Computed values

Calculations on AuPd2InSn2 (P-3m1) with optPBE-vdW (remark: doubtful: it includes the strain energy of another functional's geometry) yield an enthalpy of formation of -0.2 eV per atom.

Calculations on the (010) facet of K₂AgAuS₂ (C2/m) (thickness t = 6.3 Å) with TM yield an E_vac − E_CBM of 2.6 eV.

With r2SCAN, we obtain for the (110) facet of TaPtAl (F4̄3m) (thickness t = 10.6 Å) an average nearest-neighbor distance ⟨d_NN⟩ of 2.548 Å, a vertical distance between the film's topmost and bottommost nuclei of 8.494 Å and a shortest nearest-neighbor distance of 2.462 Å.

Calculations on LaPt₄Au₈ (I4/mmm) with r²SCAN+SOC yield a D(E) averaged from about 0.4 eV below to about 0.4 eV above E_F of 0.414 states/eV per atom.

Calculations on SnPt₂STe₅ (Cm) with HSE06+D3(BJ) yield a calculated electronic band gap of 0.0 eV.

With MACE-MPA-0 (machine-learned potential), we obtain for La₃Y₅O₁₂ (Pm) an arithmetic mean of the Voigt and Reuss shear moduli of 45.63 GPa, a VRH-averaged elastic modulus E of 121.4 GPa, a highest Gamma-point phonon wavenumber of the calculated cell of 557.2 cm-1, an energy relative to the composition-weighted average of Y₂O₃ and La₂O₃ in their Pnma forms of 18.61 meV/atom, a ν_VRH of 0.330 and a polycrystalline P-wave velocity of 5.418 km s⁻¹.

With PBEsol, we obtain for Ti₄VAl₂C₃ (R3m) a D(E) averaged from about 0.4 eV below to about 0.4 eV above E_F of 0.407 states/eV per atom.

Calculations on the (100) surface of Fr4OCl2 (I4/mmm) (14.5 Å film) with PBEsol yield a surface formation energy of 0.1 J m⁻².

With PBEsol, we obtain for LaYGa₂O₆ (R32) a m_h* (harmonic average over directions) of 1.620 m0 and a highest Gamma-point phonon wavenumber of the calculated cell of 700.4 cm-1.

Calculations on the neutral N interstitial (Nᵢ) in MnRhAsO (P4/nmm) (relative to the pure elements, supercell of 32 atoms) with PBEsol yield an energy of formation of 1.7 eV.

Calculations on a neutral Ge vacancy in SrNiSn2Ge (I4mm) (25-atom cell) with r2SCAN yield an average nearest-neighbor outward relaxation at the defect site of 0.251 Å and a largest atomic shift in the host crystal of 0.251 Å.

Calculations on a Mn-on-Pd substitution (MnPd) in TaPd (P4/nmm) (on 1 of 16 sublattice sites) with r2SCAN yield a unit-cell edge length a of 3.270 Å, a lattice parameter c of 6.097 Å, an average nearest-neighbor distance at the 14-coordinate dopant site of 2.912 Å and a volumetric strain based on volume per atom of -0.567 %.

Calculations on a H-on-O substitution (HO) (next to 1 Ti) in Ruddlesden-Popper Sr₂TiO₄ (on 1 of 20 sublattice sites) with r²SCAN+D3(BJ)-ATM yield a calculated widest DOS gap near the Fermi level E_F of 2.780 eV and a calculated occupied-unoccupied gap of 0.000 eV. In experiments on undoped Sr2TiO4 (I4/mmm), the band gap is 3.5 eV (powder, UV-Vis against BaSO4).

With r2SCAN, we obtain for pyrite-type PtO₂ (remark: doubtful: the gap is so narrow that the bands may be crossed or inverted) a calculated electronic band gap of 0.0 eV. Experiment gives PtO2 (P-3m1) a band gap of 1.3 eV (film, optical).

With PBEsol, we obtain for the (100) facet of BaSr₄Ca₈ (C2/m) (thickness t = 12.6 Å) an average nearest-neighbor distance ⟨d_NN⟩ of 3.825 Å, a vertical distance between the film's topmost and bottommost nuclei of 12.07 Å and a shortest nearest-neighbor distance of 3.691 Å.

Calculations on the (101̄0) facet of TiNb₂Zn₆ (P6/mmm) (thickness t = 6.3 Å) with PBEsol yield a calculated electronic band gap of 0.0 eV.

Calculations on a neutral Fe-on-Rh antisite in BaFeRhP2 (I-4m2) (25-atom cell, from the pure elements) with PET-OMat-S (machine-learned potential) yield an energy of formation of 0.2 eV.

Calculations on the (110) facet of Y₂ZnAl (P4/mmm) (thickness t = 5.0 Å) with N12 (remark: doubtful) yield a D(E) averaged from about 0.2 eV below to about 0.2 eV above E_F of 1.145 states/eV per atom.

Calculations on the (101̄0) facet of Mg₃Y₂Au₄ (P3̄m1) (thickness t = 16.4 Å) with LDA (remark: doubtful: the cells may differ in a second way, such as a distortion that only some of them made, so their differences needn't come from the stated change) yield a work function Φ of 3.7 eV.

Calculations on Hf₂NiSi₂ (C2/m) with SevenNet-0 (machine-learned potential) yield an arithmetic mean of the Voigt and Reuss shear moduli of 46.00 GPa, a VRH-averaged elastic modulus E of 126.3 GPa, a ν_VRH of 0.373, a polycrystalline P-wave velocity of 4.761 km s⁻¹, an aggregate shear-wave velocity V_S of 2.144 km s⁻¹ and a Debye temperature Θ_D from the average sound velocity of 287.7 K.

Calculations on the (100) facet of Pt₂ZnGa₂ (P4/mbm) (thickness t = 13.9 Å) with HSE06 yield a calculated electronic band gap of 0.0 eV.

Calculations on a neutral vacancy on the Te sublattice (VTe) (site 2 of 4) in a sheet of ReTe₂ (cell size N_atoms = 36) with HISS (remark: doubtful) yield an E_vac − E_CBM of 4.0 eV.

Calculations on the (101̄1) facet of Sr₂CN₂F₂ (P3̄m1) (thickness t = 9.6 Å) with LDA yield a calculated electronic band gap of 3.5 eV.

With HSE06, we obtain for the (101̄0) facet of CaCu₂Ge (P6₃/mmc) (thickness t = 3.6 Å) (remark: doubtful) a work function Φ of 3.1 eV.

With MACE-MPA-0+D3(BJ) (machine-learned potential), we obtain for Mo3S5Te (Cm) an enthalpy of formation of -0.8 eV per atom.

With LDA, we obtain for NbNi₂Si₂ (I4/mmm) a D(E) averaged from about 0.4 eV below to about 0.4 eV above E_F of 0.579 states/eV per atom.

Calculations on ordered Cs₀.₅K₀.₅InPb (P4mm) with r²SCAN+rVV10 (remark: doubtful) yield a D(E) averaged from about 0.4 eV below to about 0.4 eV above E_F of 0.181 states/eV per atom.

With BEEF-vdW, we obtain for neutral antisite Co on the Mn sublattice (CoMn) in Ca₃CoMnO₆ (R3̄c) (cell size N_atoms = 44) a net spin magnetic moment per cell of 22 μ_B and a largest atomic spin magnetic moment of 2.625 μ_B.

Calculations on the (010) facet of Ti₄TaRu (C2/m) (thickness t = 4.5 Å) with HSE06 yield a work function Φ of 4.3 eV.

Calculations on SnWMoS₆ (Cm) with r²SCAN+D3(BJ) yield a unit-cell edge length a of 15.81 Å, a b lattice parameter of 3.292 Å, a lattice parameter c of 7.181 Å, a calculated density of 5.556 g/cm^3, an average nearest-neighbor distance ⟨d_NN⟩ of 2.433 Å and a conventional unit cell angle β of 109.1 degrees.

Calculations on the (100) surface of Cu2SiS3 (Cmc21) (5.4 Å film) with r2SCAN yield a valence band maximum below the vacuum level of 5.3 eV.

Calculations on Sr₂Ag₆Sn (P3̄m1) with HSE06 yield a calculated electronic band gap of 0.0 eV.